Simulation summary

cubic Ta2NbIr in #225 was studied in PET-MAD-S 1.6 (machine-learned potential), where its volume per atom equals 16.7 Å³ per atom.

rhombohedral HfSn2Se6 in #148 (under uniaxial strain of +3.6% in the [11-20] direction) was studied in r2SCAN+D3(BJ), where its volume per atom equals 26.8 Å³ per atom.

trigonal MgZn2O3 in #157 was studied in PET-OMAD-S (machine-learned potential), where its volume per atom equals 11.8 Å³ per atom.

Within PET-OMAD-S (machine-learned potential), monoclinic YCuSe2 in #12 is found to have a volume per atom of 22.2 Å³ per atom.

tetragonal Pd5Sn7 in #107 (under uniaxial strain of -1.5% in the [100] direction) was studied in r²SCAN, where its volume per atom equals 21.0 Å³ per atom.

Within PBEsol, hexagonal Ti5MoN6 in #189 is found to have a volume per atom of 9.5 Å³ per atom.

rhombohedral SnB2TiS6 in #148 (ε_biax = +0.5% in the (0001) plane) was studied in LDA, where its volume per atom equals 18.8 Å³ per atom.

wolframite-type MgMoO4 (under an applied pressure of 6 GPa) was studied in BLYP, where its volume per atom equals 11.1 Å³ per atom. When MgMoO4 (C2/m) at ambient pressure is measured, the volume is 13.23 Å³/atom (293 K, diffraction).

Within LDA, orthorhombic Rb2CuAuC4 in #47 (under an applied pressure of 1.5 GPa) (remark: doubtful: it relaxed to a cell whose proportions differ from the given one's by over 8%) is found to have a volume per atom of 21.5 Å³ per atom.

rhombohedral CdGaSbS in #160 was studied in PBEsol, where its volume per atom equals 26.6 Å³ per atom.

tetragonal Zr2TiRh3 in #123 was studied in r2SCAN+SOC, where its volume per atom equals 16.6 Å³ per atom.

tetragonal Nb2FePtSn2 in #122 (ε_biax = +3% in the (100) plane) was studied in r2SCAN+rVV10, where its volume per atom equals 19.4 Å³ per atom.

Within rVV10, 1T-TiSe2 in #164 is found to have a volume per atom of 22.4 Å³ per atom. When TiSe2 (P-3m1) is measured, the volume is 21.60 Å³/atom (diffraction).

Within PBEsol, tetragonal HfTiNbN3 in #107 (under an applied pressure of 4.5 GPa) is found to have a volume per atom of 10.4 Å³ per atom.

triclinic Lu4Se5S in #2 was studied in PET-MAD-S 1.6 (machine-learned potential), where its volume per atom equals 26.0 Å³ per atom.

monoclinic ZnAsP in #5 was studied in PET-MAD-S 1.6 (machine-learned potential), where its volume per atom equals 20.1 Å³ per atom.